First-principles data

We ran r2SCAN on lithium on the copper site (Li_Cu) in Ru2NiCu in P4/mmm, #123 (sublattice concentration 1/9) and found that its density of states N(E) averaged over approximately EF ± 0.4 eV is 1.157 states/eV per atom. We ran rev-vdW-DF2 on a neutral germanium-on-selenium antisite defect (Ge_Se) in Ge2SeTe in R3m, #160 (pure-element reservoirs, 28-atom supercell) (remark: doubtful) and found that its ΔEf is 1.76 eV. When Ir4Ni in C2/m is calculated with r2SCAN, the magnetization M is 0.15 μB/atom. We ran HSE06 on the (010) facet of MgPdGa in Pnma, #62 (6.3 Å thick film) (remark: doubtful: it includes the strain energy of another functional's geometry) and found that its specific surface energy is 1.13 J m-2. When Sr2SnS3 in C2/c, #15 is calculated with PBEsol, the min. internuclear distance is 2.642 Å. When a neutral platinum-site vacancy (V_Pt) (next to 9 Pt and 3 Ru) in Ru3RhPt2 in P3m1, #156 (pure-element reservoirs, 54-atom supercell) is calculated with r2SCAN, the ΔEf is 0.92 eV. When Nb in Cccm, #66 is calculated with EAM (force field), the V/N is 18.5 A^3/atom. Measurements on Nb (Im-3m) find a volume of 17.98 Å³/atom (diffraction). When Li3Ge in Immm, #71 is calculated with LDA, the theoretical band-gap energy is 0.00 eV. We ran r²SCAN+rVV10 on SrGe2As2 in R-3m, #166 and found that its E_form is -0.48 eV atom⁻¹. We ran HSE06 on a sheet of MnSnSe4 in P2/m (1 layer) (remark: doubtful: it includes the strain energy of another functional's geometry) and found that its E_form is -0.42 eV atom⁻¹. When a neutral aluminum-on-yttrium antisite defect (Al_Y) in Y3AlO6 in R-3, #148 (pure-element reservoirs, 40-atom supercell) is calculated with PBEsol, the ΔEf is 2.86 eV. When PbCGe2Si6 in Cm, #8 is calculated with PET-MAD-S 1.6 (machine-learned potential), the shear modulus (VRH average) is 51.86 GPa, the Young's modulus E in the Hill approximation is 128.3 GPa, the maximum phonon frequency at Γ (simulation cell) is 704.4 cm⁻¹, the CGeSi3–PbGeSi3 mixing energy (Imm2 endmembers as reference) is 78.64 meV atom⁻¹, the Poisson's ratio from the Hill-averaged bulk and shear moduli is 0.237 and the longitudinal wave speed cL in a polycrystal is 5.784 km/s. We ran rev-vdW-DF2 on the (110) facet of TiMnCoGe in F-43m, #216 (4.1 Å thick film) (remark: doubtful) and found that its magnetization M is 0.43 μB/atom. We ran r²SCAN+SOC on antimony on the tin site (Sb_Sn) in L12 Pt3Sn (sublattice concentration 1/8) and found that its density of states N(E) averaged over approximately EF ± 0.4 eV is 0.307 states/eV per atom. We ran PBEsol on RbKSc2As2O in I4mm, #107 and found that its elastic tensor component C44 is 13.37 GPa, its Poisson's ratio from the Hill-averaged bulk and shear moduli is 0.209, its longitudinal wave speed cL in a polycrystal is 4.256 km/s, its S-wave velocity of the polycrystalline material is 2.580 km/s and its Debye temperature from elastic constants is 297.0 K. When the (110) surface of MgLa2O4 in Cmce (5.0 Å film) is calculated with HSE06, the theoretical band-gap energy is 4.09 eV. When a neutral Ti interstitial in HfTiSi in Pnma (24-atom cell) is calculated with TM, the density of states N(E) averaged over approximately EF ± 0.4 eV is 0.860 states/eV per atom. We ran HSE06 on PtGeTe in P213 and found that its theoretical band-gap energy is 0.50 eV. When a neutral cadmium-site vacancy (V_Cd) (site 5 of 5) in MgCd5S6 in P3m1, #156 (pure-element reservoirs, 48-atom supercell) is calculated with SevenNet-l3i5 (machine-learned potential), the ΔEf is 3.15 eV. We ran HSE06 on the (010) facet of CaWO4 in P2/c, #13 (11.5 Å thick film) and found that its theoretical minimum direct band gap is 5.377 eV. We ran r²SCAN+D3(BJ) on CaAg2SiSe4 in I222 and found that its hole conductivity effective mass (directional harmonic mean) is 0.319 m_e. When chlorine on the tellurium site (Cl_Te) in Y6FeTe2 in P-62m, #189 (sublattice concentration 1/6) is calculated with r2SCAN, the lattice parameter along the a axis is 8.343 Å, the unit-cell parameter c is 4.055 Å, the ⟨d⟩ from the doped site to its 9 NNs is 3.349 Å and the relative variation of the volume per atom is -0.113 %. When IrRh3 in I4/mmm, #139 is calculated with r2SCAN, the lattice parameter along the a axis is 3.809 Å and the unit-cell parameter c is 7.624 Å. We ran PBEsol on RbBi2 in Fd-3m (remark: doubtful: the k-mesh, or the interpolation on it, may be too coarse) and found that its density of states N(E) averaged over approximately EF ± 0.4 eV is 0.298 states/eV per atom. When Sc8Sn2Se3S3 in C2/m, #12 is calculated with PBEsol, the bulk modulus B is 88 GPa. We ran HISS on the (11-20) surface of Sc2N in P63mc (6.4 Å film) and found that its theoretical band-gap energy is 0.00 eV. When weberite Na2NiFeF7 is calculated with r2SCAN (remark: not the ground state), the lattice parameter along the a axis is 7.188 Å, the unit cell dimension b is 10.25 Å and the unit-cell parameter c is 7.438 Å. In the lab, it shows a = 7.234 Å (on the paper's own axes). We ran r2SCAN on the (010) facet of MoRhP in Pnma, #62 (3.9 Å thick film) and found that its nearest-neighbor distance averaged over all atoms is 2.341 Å, its slab thickness d between the centres of the outermost atoms is 2.621 Å and its min. internuclear distance is 2.302 Å. When the (100) facet of SrAg2Bi2 in P4/nmm, #129 (9.5 Å thick film) is calculated with r2SCAN, the nearest-neighbor distance averaged over all atoms is 2.948 Å, the slab thickness d between the centres of the outermost atoms is 8.150 Å and the min. internuclear distance is 2.798 Å. When Ta3Mn3Co3AlGa2 in Imm2, #44 is calculated with MACE-MPA-0 (machine-learned potential), the E_form is -0.31 eV atom⁻¹. When Hf4Ti2CN5 in P3m1, #156 is calculated with HSE06, the density of states N(E) averaged over approximately EF ± 0.4 eV is 0.240 states/eV per atom. We ran HSE06 on MnO in P-62m (remark: doubtful) and found that its theoretical band-gap energy is 0.44 eV. In the lab, MnO (manganosite, Fm-3m) shows a band gap of 3.6 eV.